Calculations on Au2 Ba1 Na1 Sb2 [P$\bar{3}$m1, #164] with DFT-PBEsol yield an average volume per atom of 26.6 Å³ per atom.
With DFT-r2SCAN, we obtain for aluminium oxide (Al$_2$O$_3$) [Cmc2$_1$, #36] an average volume per atom of 9.0 Å³ per atom. Experiment gives Al2O3 (R-3c) a volume of 8.50 Å³/atom (diffraction).
Calculations on SrIBr [Pnma] with r2SCAN+rVV10 yield an average volume per atom of 33.0 Å³ per atom.
With DFT-r2SCAN, we obtain for ScNiPH [P-6m2] an average volume per atom of 11.3 Å³ per atom.
Calculations on Al3 Ca1 Ni2 [P6/mmm, #191] with DFT-PBEsol yield an average volume per atom of 15.9 Å³ per atom.
Calculations on Ag1 S2 Sc1 [R3m, #160] with DFT-r2SCAN yield an average volume per atom of 20.9 Å³ per atom.
With DFT-r2SCAN, we obtain for Ir1 La1 Si1 [P2$_1$3, #198] an average volume per atom of 22.0 Å³ per atom. When Ir1 La1 Si1 (P213) is measured, the volume is 21.47 Å³/atom (diffraction).
With DFT-r2SCAN, we obtain for As9 Ge4 Mg2 Zn3 [C2, #5] an average volume per atom of 23.4 Å³ per atom.
Calculations on Au2 Lu1 Y1 [Fm$\bar{3}$m, #225] with DFT-PBEsol yield an average volume per atom of 21.7 Å³ per atom.
Calculations on Cs1 I3 In1 [Pm$\bar{3}$m, #221] with r2SCAN+rVV10 yield an average volume per atom of 44.0 Å³ per atom.
Calculations on P4 Si2 W1 [R3m, #160] with r2SCAN+rVV10 yield an average volume per atom of 18.6 Å³ per atom.
Calculations on Na5BrCl4 [R-3m] with DFT-r2SCAN yield an average volume per atom of 22.9 Å³ per atom.
Calculations on YSeCl [Pmmn] with r2SCAN+D4 yield an average volume per atom of 28.9 Å³ per atom.
With DFT-r2SCAN, we obtain for Cu2 Li1 Na1 O4 [P$\bar{1}$, #2] an average volume per atom of 10.4 Å³ per atom.
With DFT-r2SCAN, we obtain for Ca1 Hf2 S3 Se1 [Pm, #6] an average volume per atom of 22.0 Å³ per atom.
Calculations on ScAlCO [P63mc] with DFT-r2SCAN yield an average volume per atom of 11.6 Å³ per atom. Measurements on ScAlCO (R-3m) find a volume of 11.55 Å³/atom (293 K, diffraction).